{"formula": "Cr2Mn", "sg": "C2/m, No. 12", "xc": "DFT (r2SCAN)", "density of states within about 0.2 eV of the Fermi level [states/eV per atom]": 1.114}
{"formula": "Ir5NiGe4", "sg": "Pm, No. 6", "xc": "DFT (LDA)", "density of states within about 0.2 eV of the Fermi level [states/eV per atom]": 0.747}
{"formula": "Cs3RhF6", "sg": "R-3, No. 148", "xc": "PET-MAD-S 1.6 (machine-learned potential)", "bulk modulus [GPa]": 35}
{"formula": "hcp Ru", "sg": "P63/mmc", "case": "-0.75% uniaxial strain along [11-20]", "xc": "WC", "volume [Å³ per atom]": 13.4, "expt.": "unstrained Ru (P63/mmc): volume 13.57 Å³/atom (diffraction)"}
{"formula": "wolframite-type MgWO4", "sg": "P2/c, No. 13", "case": "uniaxial ε_[010] = -1.5%, ε⊥ = 0", "xc": "DFT-PBEsol", "remark": "doubtful", "hole mass (harmonic mean over directions) [m_e]": 3.844}
{"formula": "ScZn5", "sg": "P6/mmm, No. 191", "xc": "DFT (LDA)", "density of states within about 0.2 eV of the Fermi level [states/eV per atom]": 0.373}
{"formula": "FePt4Zn", "sg": "P4/mmm, No. 123", "case": "(001)-plane biaxial strain: -4.5%", "xc": "DFT-PBEsol", "energy relative to the unstrained cell [meV/atom]": 68.56, "mean in-plane stress, positive in tension [GPa]": -18.83}
{"formula": "Ag2SnGeSi2P6", "sg": "P1, No. 1", "case": "ordered, space group P1, 43% unlike pairs", "xc": "DFT (LDA)", "density of states within about 0.4 eV of the Fermi level [states/eV per atom]": 0.151}
{"formula": "CuFeP2", "sg": "P2_1/m, No. 11", "xc": "PET-OMat-S (machine-learned potential)", "remark": "without LO-TO splitting", "highest zone-center phonon [cm⁻¹]": 390}
{"formula": "Ru6PtNi2", "sg": "P-3m1, No. 164", "case": "pressurized to 3 GPa", "xc": "HISS", "calculated band gap [eV]": 0.00}
{"formula": "Mo2As3", "sg": "C2/m", "case": "+1% uniaxial strain along [001]", "xc": "hybrid DFT (HSE06)", "calculated band gap [eV]": 0.00}
{"formula": "TiMnTe4", "sg": "C2/m", "case": "-1.6% biaxial strain in the (100) plane", "xc": "rev-vdW-DF2", "density of states within about 0.2 eV of the Fermi level [states/eV per atom]": 0.628, "spin polarisation near the Fermi level [%]": -9.50, "largest spin moment on one atom [μB]": 2.772, "energy relative to the unstrained cell [meV/atom]": 2.092, "mean in-plane stress, positive in tension [GPa]": -0.916}
{"formula": "Mn2C", "sg": "Pnnm, No. 58", "case": "-0.8% strain applied along the [010] axis", "xc": "DFT-PBEsol", "longest distance from C to its first shell of neighbours [Å]": 1.924, "mean transverse strain [%]": 0.240}
{"formula": "C26H18N4Ni", "sg": "Cmc2_1, No. 36", "case": "pressurized to 4 GPa", "xc": "r2SCAN+rVV10", "lattice constant a [Å]": 19.91, "lattice constant b [Å]": 12.33, "lattice constant c [Å]": 6.201, "density [g/cm³]": 1.943, "mean distance to the nearest neighbour [Å]": 1.167, "shortest distance from N to its first shell of neighbours [Å]": 1.319, "expt.": "C26H18N4Ni (Cmc21): a = 20.428, b = 12.905, c = 6.973 Å (150 K, diffraction, on the paper's own axes)"}
{"formula": "half-Heusler VCoGe", "xc": "PBEsol+DMFT", "calculated band gap [eV]": 0.62}
{"formula": "InGa2", "sg": "I4/mmm, No. 139", "xc": "OFR2", "volume [Å³ per atom]": 20.4}
{"formula": "Y2Fe2CGe2", "sg": "C2/m, No. 12", "xc": "PBEsol+DMFT", "largest lasting moment of a d shell in the paramagnet [μB]": 0.178, "largest instantaneous moment of a d shell [μB]": 1.743, "mass enhancement of the quasiparticles": 1.231}
{"formula": "Nb4WMo3", "sg": "I4/mmm, No. 139", "case": "ordered, space group I4/mmm, 50% unlike pairs", "xc": "DFT (r2SCAN)", "calculated band gap [eV]": 0.00}
{"formula": "CaLa3Au2Si2", "sg": "P1, No. 1", "xc": "hybrid DFT (HSE06)", "remark": "doubtful: it includes the strain energy of another functional's geometry", "formation energy [eV per atom]": -0.75}
{"formula": "Co4Ga3Sn", "sg": "R-3m, No. 166", "xc": "MACE-MPA-0 (machine-learned potential)", "remark": "without LO-TO splitting", "highest zone-center phonon [cm⁻¹]": 220}
{"formula": "TlSeS", "sg": "P2_1/c, No. 14", "case": "pressurized to 3 GPa", "xc": "HSE06+D3(BJ)", "calculated band gap [eV]": 0.80}
{"formula": "CaPt2AlSn", "sg": "P4/nmm, No. 129", "xc": "DFT (r2SCAN)", "volume [Å³ per atom]": 20.3}
{"formula": "AsFI2", "sg": "Cm", "xc": "r2SCAN+D3(BJ)", "remark": "doubtful", "electron effective mass [electron masses]": 1.41}
{"formula": "Ni3Pt4Cu", "sg": "P4/mmm, No. 123", "case": "+1% strain applied along the [001] axis", "xc": "DFT (r2SCAN)", "calculated band gap [eV]": 0.00}